First-principles data

We ran AM05 on the Cd_{Ga} defect in L12 Fe3Ga (Pm-3m) (1 in 8) and found that its electronic density of states near the Fermi level (within about 0.4 eV) is 0.710 states/eV per atom, its spin polarization near the Fermi level is -39.40 %, its total spin magnetic moment of the cell is 56.57 μ_B and its highest spin magnetic moment among all atomic sites is 2.395 μ_B. We ran r2SCAN meta-GGA on trigonal IO6PtRb (P312) and found that its formation energy is -0.80 eV/atom. We ran DFT (PBEsol) on tetragonal CSc4Sn2 (I4/mmm) and found that its lowest zone-center optical phonon frequency (negative if imaginary) is 94.70 1/cm. When tetragonal ordered Sr0.5Ca1.5CuSb (P-4m2) is calculated with DFT (PBEsol), the transverse wave speed c_T in a polycrystalline solid is 2.340 km s⁻¹ and the Debye temperature from elastic wave velocities is 262.2 K. We ran HSEsol on tetragonal Ag2Al4Ni (I4mm) and found that its electronic density of states near the Fermi level (within about 0.2 eV) is 0.367 states/eV per atom. When the P_{Te} defect in orthorhombic ordered ZnS0.75Te0.25 (Amm2) (1 in 4) is calculated with vdW-DF2, the calculated maximum gap around the Fermi energy is 0.608 eV and the calculated gap between the highest occupied and lowest unoccupied levels is 0.000 eV. When the V_{C}^{0} defect (site 1 of 2) in monoclinic C3N2Zr8 (C2/m) (26-atom cell) is calculated with HSE06 hybrid DFT, the electronic density of states near the Fermi level (within about 0.4 eV) is 0.423 states/eV per atom. We ran PET-OMAD-S (machine-learned potential) on the (110) surface of cubic Cu2HfIn (Fm-3m) (4.5 Å film) and found that its γ_surf is 1.42 J m⁻². We ran r2SCAN meta-GGA on the V_{Pt}^{0} defect in monoclinic Ga2PtRh3 (P2/m) (24-atom cell, from the pure elements) and found that its ΔE_f is 1.71 eV. We ran DFT (PBEsol) on Ga4Al2As3P3 (C2) (remark: doubtful) and found that its ε_s is 13.0. We ran AM05 on tetragonal Ge2MgSrZn (I-4m2) and found that its electronic density of states near the Fermi level (within about 0.2 eV) is 0.312 states/eV per atom. When monoclinic C4Ti2V3 (C2/m) is calculated with r2SCAN meta-GGA, the electronic density of states near the Fermi level (within about 0.2 eV) is 0.415 states/eV per atom. As measured, Si2Ti (Fddd) has a volume of 14.14 Å³/atom (diffraction). When monoclinic Si2Ti (P2_1/m) is calculated with r2SCAN meta-GGA, the mean atomic volume is 14.2 Å³ per atom. When the (010) surface of orthorhombic ordered PbS0.4Se0.2Te0.4 (Imm2) (12.4 Å film) is calculated with HSE06 hybrid DFT, the γ_surf is 0.08 J m⁻². When the (11-20) surface of trigonal Ge2LaNi2Zr (P-3m1) (8.3 Å film) is calculated with DFT (PBEsol), the vacuum work function is 3.95 eV. When the Sb_{Nb} defect in Z phase (CrNNb) (1 in 8) is calculated with PET-OMat-S (machine-learned potential), the substitution energy E_sub is 4.98 eV. When the (001) surface of orthorhombic AlBiO3 (Pcca) (9.8 Å film) is calculated with r2SCAN meta-GGA, the calculated VBM–CBM gap is 2.15 eV. We ran PET-OMat-S (machine-learned potential) on tetragonal Bi4TeY5 (I4/m) (remark: without LO-TO splitting) and found that its highest-frequency Γ mode without LO–TO splitting is 145 1/cm. When an atomically thin sheet of tetragonal AsSiTe2Ti2 (P-4m2) (3 layers) is calculated with rVV10 (remark: doubtful), the cleavage energy E_cl is 0.45 J m⁻². When the Hg_{Ga} defect in rhombohedral CuGaO6Sn2 (R3) (1 in 4) is calculated with r2SCAN meta-GGA, the substitution energy E_sub is 3.68 eV. We ran HSE06 hybrid DFT on the (100) surface of PtPd2Ag6 (C2/m) (4.2 Å film) (remark: doubtful: it includes the strain energy of another functional's geometry) and found that its γ_surf is 1.12 J m⁻². We ran r2SCAN meta-GGA on the (11-20) surface of rhombohedral ordered Hf0.5Ti0.5VN2 (R3m) (6.0 Å film) and found that its calculated VBM–CBM gap is 0.00 eV. When monoclinic ordered Si0.375Ge0.625 (Cm) is calculated with BLYP, the mean atomic volume is 24.0 Å³ per atom. We ran DFT (PBEsol) on Ag substituting for Ir (next to 4 Ir and 4 Ni) in La2Ir5Ni5 (Pmmm) (10% Ag) and found that its electronic density of states near the Fermi level (within about 0.4 eV) is 0.974 states/eV per atom.